Simulation summary

Task: estimate the SevenNet-0 (machine-learned potential) result for hafnium(III) nitride (HfN) (P6_3/mmc, No. 194).
Answer: volume 11.7 Å³/atom
Experiment gives HfN (Fm-3m) a volume of 11.53 Å³/atom (diffraction).

Task: estimate the DFT-PBEsol result for Sn2GeSi9 (Cm).
Answer: volume 22.4 Å³/atom

Task: estimate the PET-OMAD-S (machine-learned potential) result for Ta2NbTe6 (Cm).
Answer: volume 25.4 Å³/atom

Task: estimate the SevenNet-0 (machine-learned potential) result for ordered ZnGa0.5Al1.5O4 (R-3m, No. 166).
Answer: volume 10.0 Å³/atom